Formula, Space group, System, Method, Calculated E_gap [eV], experimental value
Bi2Te3 (bismuth(III) telluride), R-3m, "isolated sheet, 3 layers", r2SCAN+D3(BJ), 0.64, "Bi2Te3 (rhombohedral tetradymite, R-3m): band gap 0.14 eV (film, 10 layers, 300 K, ARPES)"
SnSi2Ge3, P3m1, -, HSE06 hybrid DFT, 0.51, -
AlSb (aluminum antimonide), F-43m, "(110) surface plane, 13.1 Å film", PBE+D3(BJ), 0.66, bulk AlSb (F-43m): band gap 1.6 eV
Sc2AlN3, Immm, -, mBJ, 1.46, -
Cs2PbCdBr3Cl3, Pmmm, -, r2SCAN meta-GGA, 1.52, -
CdPbSeTe, P3m1, "(11-20) surface, 11.6 Å film", HSEsol, 1.70, -
CaHF (calcium hydride fluoride), F-43m, "(110) surface plane, 7.7 Å film", HSE06@PBE, 4.99, -
SrBr2 (strontium bromide), Pnma, -, HSE06@PBE, 5.51, -
TiCuAl, P3m1, -, HSE06 hybrid DFT, 0.00, -
(10-10) MnPdTe2 surface, P-3m1, 10.7 Å film, DFT-LDA, 0.00, -
(11-20) wurtzite gallium(III) phosphide surface, -, 3.8 Å film, HSE06@PBE, 2.74, "GaP (P63mc): band gap 2.19 eV (nanostructure, film, 10 K, photoluminescence excitation)"
HgMg3S2Te2, P1, -, HSEsol, 1.52, -
NbSSe, R3m, -, vdW-DF-cx, 0.00, -
WZr3Se8, Pmm2, -, rev-vdW-DF2, 0.00, -
BiSb3Se2Te4, Cm, "sheet, 1 layer", PBE+D3, 0.70, -
(110) AgPb surface, Pm-3m, 15.5 Å film, WC, 0.00, -